{"formula": "SnTi3", "sg": "P63/mmc", "case": "on the lattice of Hf3Sn", "xc": "DFT-HSE06", "density of states within about 0.2 eV of the Fermi energy [states/eV per atom]": 0.981}
{"formula": "AlO3Sr", "sg": "Pm-3m", "case": "on the lattice of SrFeO3", "xc": "BEEF-vdW", "density of states within about 0.2 eV of the Fermi energy [states/eV per atom]": 0.781}
{"formula": "GeLa2Pd4Sb3", "sg": "P-4m2", "xc": "DFT (LDA)", "remark": "doubtful", "density of states within about 0.2 eV of the Fermi energy [states/eV per atom]": 0.387}
{"formula": "InNZr2", "sg": "P63/mmc", "xc": "SCAN", "density of states within about 0.2 eV of the Fermi energy [states/eV per atom]": 0.393}
{"formula": "RuCo3GeSi3", "sg": "R3", "case": "-3% biaxial strain in the (0001) plane", "xc": "DFT (LDA)", "density of states within about 0.2 eV of the Fermi energy [states/eV per atom]": 0.705, "highest spin moment of any atom [μ_B]": 0.004}
{"formula": "CdPd2Pt5", "sg": "I4/mmm", "xc": "SOGGA11", "density of states within about 0.2 eV of the Fermi energy [states/eV per atom]": 1.214}
{"formula": "TaV2", "sg": "Cmmm", "xc": "DFT-PBEsol", "density of states within about 0.2 eV of the Fermi energy [states/eV per atom]": 1.608}
{"formula": "Br6Na2W", "sg": "Fm-3m", "xc": "DFT-HSE06", "density of states within about 0.2 eV of the Fermi energy [states/eV per atom]": 0.923}
{"formula": "Mg5PrY2", "sg": "I4/mmm", "xc": "MS-B86bl", "density of states within about 0.2 eV of the Fermi energy [states/eV per atom]": 1.010, "spin polarization near the Fermi level [%]": 22.97, "highest spin moment of any atom [μ_B]": 2.212}
{"formula": "Mg3SnY4", "sg": "R-3m", "xc": "r2SCAN-L", "density of states within about 0.2 eV of the Fermi energy [states/eV per atom]": 0.731}
{"formula": "Ge2MgPdRu", "sg": "I-4m2", "xc": "DFT-r2SCAN", "density of states within about 0.2 eV of the Fermi energy [states/eV per atom]": 0.406}
{"formula": "trigonal barium silicide", "sg": "P-3m1", "case": "-0.75% biaxial strain in the (11-20) plane", "xc": "N12-SX", "density of states within about 0.2 eV of the Fermi energy [states/eV per atom]": 0.230, "mean Fermi speed [10⁵ m/s]": 6.872}
{"formula": "Bi2Hf3Sc", "sg": "P-4m2", "xc": "DFT (LDA)", "density of states within about 0.2 eV of the Fermi energy [states/eV per atom]": 0.978}
{"formula": "C2GaInTi4", "sg": "R-3m", "xc": "DFT-HSE06", "density of states within about 0.2 eV of the Fermi energy [states/eV per atom]": 0.242}
{"formula": "Cd3PbTe4", "sg": "Pm-3m", "case": "on the lattice of Hg3PbTe4", "xc": "SCAN", "density of states within about 0.2 eV of the Fermi energy [states/eV per atom]": 0.242}
{"formula": "CaAg2Si2", "sg": "I4/mmm", "case": "-2.4% biaxial strain in the (100) plane", "xc": "OFR2", "density of states within about 0.2 eV of the Fermi energy [states/eV per atom]": 0.276}
{"formula": "CoCuW", "sg": "I4mm", "case": "on the lattice of WRuCu", "xc": "AM05", "density of states within about 0.2 eV of the Fermi energy [states/eV per atom]": 0.745, "mean Fermi speed [10⁵ m/s]": 1.550}
{"formula": "Sb", "sg": "Im-3m", "case": "at 4 GPa", "xc": "DFT-r2SCAN", "density of states within about 0.2 eV of the Fermi energy [states/eV per atom]": 0.561, "mean Fermi speed [10⁵ m/s]": 15.51}
{"formula": "CsTiI3", "sg": "P63/mmc", "case": "-1% biaxial strain in the (10-10) plane", "xc": "DFT-PBEsol", "density of states within about 0.2 eV of the Fermi energy [states/eV per atom]": 0.716, "spin polarization near the Fermi level [%]": 81.51, "highest spin moment of any atom [μ_B]": 1.040, "total energy per atom referenced to zero strain [meV/atom]": 0.643, "average in-plane stress (tensile positive) [GPa]": -0.346}
{"formula": "ZrScB4", "sg": "P6/mmm", "xc": "DFT (LDA)", "density of states within about 0.2 eV of the Fermi energy [states/eV per atom]": 0.237}
{"formula": "YPt2B2C", "sg": "I4/mmm", "case": "+2% uniaxial strain along [001]", "xc": "DFT-HSE06", "density of states within about 0.2 eV of the Fermi energy [states/eV per atom]": 0.302, "total energy per atom referenced to zero strain [meV/atom]": 5.599, "applied uniaxial stress (σ > 0 for tension) [GPa]": 6.817}
{"formula": "Sc2Ni4AlSi3", "sg": "P-4m2", "case": "+3.38% shear strain between [110] and [001]", "xc": "revTPSS", "density of states within about 0.2 eV of the Fermi energy [states/eV per atom]": 0.569}
{"formula": "half-Heusler BiErNi", "xc": "DFT (LDA)", "density of states within about 0.2 eV of the Fermi energy [states/eV per atom]": 3.675, "mean Fermi speed [10⁵ m/s]": 0.515, "spin polarization near the Fermi level [%]": -92.59, "highest spin moment of any atom [μ_B]": 2.547}
{"formula": "zirconium disilicide", "sg": "P6222", "xc": "r2SCAN+SOC", "density of states within about 0.2 eV of the Fermi energy [states/eV per atom]": 0.387}
{"formula": "rhombohedral LaFeO3", "sg": "R-3c", "xc": "DFT-r2SCAN", "density of states within about 0.2 eV of the Fermi energy [states/eV per atom]": 0.176, "spin polarization near the Fermi level [%]": -17.60, "highest spin moment of any atom [μ_B]": 3.915, "experiment": "LaFeO3 (orthorhombic perovskite, Pnma): ordered moment = 4.6 μB (for Fe)"}
{"formula": "NpSbTe", "sg": "P4/nmm", "xc": "DFT-PBEsol", "remark": "doubtful", "density of states within about 0.2 eV of the Fermi energy [states/eV per atom]": 2.659}
{"formula": "manganese disulphide", "sg": "Fmm2", "xc": "r2SCAN+D3(BJ)", "density of states within about 0.2 eV of the Fermi energy [states/eV per atom]": 0.572, "mean Fermi speed [10⁵ m/s]": 2.924, "spin polarization near the Fermi level [%]": -50.11, "highest spin moment of any atom [μ_B]": 2.351, "experiment": "MnS2 (Pa-3): ordered moment = 5 μB (for Mn, 4.2 K)"}
{"formula": "CoGeNi3Pb", "sg": "P3m1", "xc": "DFT (LDA)", "density of states within about 0.2 eV of the Fermi energy [states/eV per atom]": 0.868, "highest spin moment of any atom [μ_B]": 0.000}
{"formula": "AgPd3Sc2", "sg": "P4mm", "xc": "DFT-HSE06", "density of states within about 0.2 eV of the Fermi energy [states/eV per atom]": 0.354}
{"formula": "Au2Sc2Zn3", "sg": "C2/m", "case": "-1.2% biaxial strain in the (100) plane", "xc": "GAM", "density of states within about 0.2 eV of the Fermi energy [states/eV per atom]": 0.597}
{"formula": "CoNi2Pd3", "sg": "R32", "xc": "DFT-r2SCAN", "density of states within about 0.2 eV of the Fermi energy [states/eV per atom]": 1.265, "spin polarization near the Fermi level [%]": -80.01, "highest spin moment of any atom [μ_B]": 2.216}
{"formula": "rock-salt HgTe", "sg": "Fm-3m", "case": "at 4 GPa", "xc": "DFT-r2SCAN", "density of states within about 0.2 eV of the Fermi energy [states/eV per atom]": 0.530, "mean Fermi speed [10⁵ m/s]": 8.546}